DFT results

At the r2SCAN+rVV10 level, Cl8 H2 Ru1 Tl1 (P-1) shows a nearest neighbours (H–Cl) of 1.40 Å, a nearest neighbours (Ru–Cl) of 2.34 Å and a nearest neighbours (Tl–Cl) of 2.59 Å.

At the HSE06 hybrid DFT level, Cl6 Li2 Sr1 V1 (R3) shows a computed least direct gap of 4.48 eV.

At the r2SCAN + spin-orbit coupling level, CaIn2HfO6 (R3) shows a valence spin splitting of 16 meV, a conduction spin splitting of 0.00 meV and a conduction spin splitting coefficient α of 0.05 eV Å.

According to r2SCAN meta-GGA, Au2 Ni1 Sn2 (I4<sub>1</sub>/amd) has an absorption of a small sphere in water (400 to 700 nm) of 17 μm²/μm³ and an absorption of a small sphere in water (700 to 1350 nm) of 3.2 μm²/μm³.

According to r2SCAN+rVV10, C<sub>12</sub>H<sub>28</sub>N<sub>6</sub>NiS<sub>2</sub> (P-1) has a net moment of 0.04 μB per atom.

According to r2SCAN meta-GGA, Ba2 Ga6 Ir1 Rh1 (C2/m) has an elastic constant (C44) of 69.5 GPa, an elastic constant (C55) of 54.2 GPa, an elastic constant (C66) of 58.1 GPa, an elastic constant (C15) of 23.3 GPa, an elastic constant (C25) of -27.3 GPa and an elastic constant (C35) of 2.7 GPa.

At the r2SCAN+U level, Sr3Ti5O12 (C2/c) shows an electron mass (along a) of 2.1 m_e, an electron mass (normal to the ab plane) of 9.2 m_e and an electron mass (along b) of 21 m_e.

Experimentally, HfGa (Pbcm) has a volume of 18.35 Å³/atom (diffraction). At the r2SCAN meta-GGA level, HfGa (I41/amd) shows a volume of 18.4 Å³ per atom.

At the r2SCAN meta-GGA level, CaLaGa2 (Amm2) shows a mean interband ε2 from 800 to 2500 nm of 24.

At the r2SCAN meta-GGA level, Ac6TcO12 (R-3) shows an electrons per atom (filled shells, Ac 6d) of 1.0, a band centre from the valence band top (filled shells, Ac 6d) of -3.01 eV, an electrons per atom (filled shells, Ac 5f) of 0.4, a band centre from the valence band top (filled shells, Ac 5f) of -2.38 eV, an electrons per atom (filled shells, Tc 4d) of 4.3 and a band centre from the valence band top (filled shells, Tc 4d) of -5.10 eV.

According to r2SCAN meta-GGA, Ca2 Cu1 Pd3 Sb4 (P-4m2) has an electrons per atom (filled shells, Sb 5p) of 3.8 and a band centre from the Fermi level (filled shells, Sb 5p) of -3.41 eV.

At the r2SCAN meta-GGA level, Cu1 Pd3 Sr2 Zn4 (P-4m2) shows a volume of 19.5 Å³ per atom.

According to HSE06 hybrid DFT, Au1 N3 Y4 (P6<sub>3</sub>/mmc) has a computed band gap of 0.00 eV.

According to r2SCAN+rVV10, Ag2 Se2 Te1 (C2/m) has a states at the Fermi level per eV per atom of its element (Ag 4d) of 0.036, a states at the Fermi level per eV per atom of its element (Te 5s) of 0.007, a states at the Fermi level per eV per atom of its element (Te 5p) of 0.45 and a states at the Fermi level per eV per atom of its element (Se 4p) of 0.15.

At the r2SCAN meta-GGA level, Cu1 Mg1 Pt1 Y1 (F-43m) shows a unscreened plasma energy of free electrons of 6.20 eV, a lowest plasmon of 12.84 eV, a plasmonic quality −ε1/ε2 at 633 nm of 1.2, a sunlight absorbed by an opaque piece of 30 %, a daylight through a 10 nm film of 51 % and a mean interband ε2 from 800 to 2500 nm of 28.

According to r2SCAN+rVV10, C<sub>17</sub>H<sub>20</sub>F<sub>2</sub>N<sub>4</sub>O<sub>3</sub>S (P1) has an electron mass (at 3° from b) of 3.5 m_e and an electron mass (at 4° from the normal to the bc plane) of 6.1 m_e.

According to r2SCAN meta-GGA, Am2 O2 Se1 (P-3m1) has a plasma frequency of 1.35 eV, a rms Fermi velocity of 1.51 ×10⁵ m/s, a resistivity times mean free path of 42.7 ×10⁻¹⁶ Ω m², a lowest plasma frequency of 1.22 eV, a highest plasma frequency of 1.40 eV and a resistivity times mean free path along best axis of 41.0 ×10⁻¹⁶ Ω m².

According to r2SCAN meta-GGA, In2 Ni3 Sr1 (P6/mmm) has a bulk modulus of 92 GPa.

According to r2SCAN+rVV10, Bi3 La1 Rh1 (Pbcm) has an electrons per atom (filled shells, La 5d) of 2.2, an electrons per atom (filled shells, La 4f) of 0.2, a band centre from the Fermi level (filled shells, La 4f) of -1.44 eV, an electrons per atom (filled shells, Rh 4d) of 8.5, a band centre from the Fermi level (filled shells, Rh 4d) of -2.47 eV and an electrons per atom (filled shells, Bi 6s) of 1.7.

At the r2SCAN meta-GGA level, As1 Ca2 P1 Pt2 (Pmc2<sub>1</sub>) shows a field gradient Vzz (As) of -13.7 ×10²¹ V/m², a field gradient's asymmetry (As) of 0.14, a quadrupole coupling size (As) of 103 MHz, a highest NQR line (As) of 51.7 MHz, a field gradient Vzz (P) of -4.58 ×10²¹ V/m² and a field gradient's asymmetry (P) of 0.95.

According to r2SCAN+rVV10, C12H14N2O10U (P-1) has an elastic constant (C45) of 0.0 GPa, an elastic constant (C46) of 2.0 GPa and an elastic constant (C56) of -2.6 GPa.

According to r2SCAN meta-GGA, Al1 O1 Zr3 (Cmcm) has a resistivity times mean free path along worst axis of 54.8 ×10⁻¹⁶ Ω m².

According to r2SCAN meta-GGA, TiNbP2 (P-3m1) has a nearest neighbours (Ti–P) of 2.51 Å and a nearest neighbours (Nb–P) of 2.55 Å.

According to r2SCAN meta-GGA, Ir2 Ti3 Zn2 (Cmmm) has a states at the Fermi level of 0.66 per eV per atom.